Crystal  Symmetry  System  Method  Remark  Result  observed
2H-silicon carbide  P6₃mc  -0.75% equibiaxial strain in (101̄0)  Vashishta (force field)  -  volume 10.1 Å³/atom  unstrained SiC (P63mc): volume 10.34 Å³/atom (diffraction)
Hf₃Si₃N₈  R3  at the lattice parameters of Hf₃Ge₃N₈  PBEsol  -  computed band gap 1.97 eV  -
Hf₃GeO₈  Pmm2  -  r²SCAN  doubtful  hole mass (harmonic mean over directions) 1.838 m_e  -
TiMoN₂  P6̄m2  -  PET-MAD-S 1.6 (machine-learned potential)  -  formation energy -1.15 eV/atom  -
W₄S₇Se  P3m1  (0001) plane strained biaxially by +2.4%, remaining dimensions unchanged  GFN1-xTB (tight binding)  -  computed band gap 0.72 eV  -
NiGe (nickel germanide)  Pm3̄m  -  LDA  -  density of states within about 0.2 eV of the Fermi level 0.461 states/eV per atom; mean Fermi velocity 6.862 10⁵ m/s  -
TaNbC2  Cm  -  revPBE  -  computed band gap 0.00 eV  -
SrAl₂ZrO₆  R32  -  rev-vdW-DF2+U  -  electron effective mass 1.95 m_e  -